Computed values

BeMgCd2Te4 in Cm | DD-r²SCANH+SOC | computed band gap: 2.40 eV
Ca$_3$MgO in Pm$\bar{3}$m | MS0 | volume: 24.9 Å³/atom
Sc$_3$AlN$_4$ in Pm$\bar{3}$m, under an applied pressure of 15 GPa | r²SCAN | lattice constant a: 4.333 Å | density: 4.446 g/cm³ | mean distance to the nearest neighbour: 2.167 Å | shortest distance from Sc to its first shell of neighbours: 2.167 Å | longest distance from Sc to its first shell of neighbours: 2.167 Å | change in volume: -5.862 %
Ca$_2$AsP$_7$ in P1 | TM | volume: 23.1 Å³/atom
NaAsTi$_2$O$_6$ in C2/m | DFT-LDA | computed smallest direct gap: 2.102 eV
zinc-blende ZnS in F-43m, -1% biaxial strain in the (110) plane | PET-MAD-S 1.6 (machine-learned potential) | energy relative to the unstrained cell: 1.777 meV/atom | mean in-plane stress, positive in tension: -1.454 GPa
sodium nitride (Na$_3$N) in Pm$\bar{3}$m | GGA-PBEsol | volume: 26.0 Å³/atom [expt.: volume 26.37 Å³/atom (293 K, diffraction)]
CaAg in Cmcm, lattice fixed to that of YAg | r²SCAN | density of states within about 0.2 eV of the Fermi level: 0.549 states/eV per atom | mean Fermi velocity: 5.587 10⁵ m/s | Drude plasma energy (mean over directions): 5.128 eV | resistivity times mean free path, ρλ (mean over directions): 12.62 10⁻¹⁶ Ω m²
NaAgF$_2$ in R$\bar{3}$m | DFT-LDA | volume: 13.8 Å³/atom
Cu$_2$HgGeS$_2$Te$_2$ in Fmm2, (010) biaxial strain, ε$_∥$ = +1.6%, ε$_⊥$ = 0 | GGA-PBEsol (remark: without LO-TO splitting) | highest zone-center phonon: 287 cm-1
1T-hafnium ditelluride in P$\bar{3}$m1, under an applied pressure of 1.5 GPa | rVV10 | volume: 30.1 Å³/atom
In$_4$Al$_2$P$_3$Sb$_3$ in P3m1 | HSE | computed smallest direct gap: 0.170 eV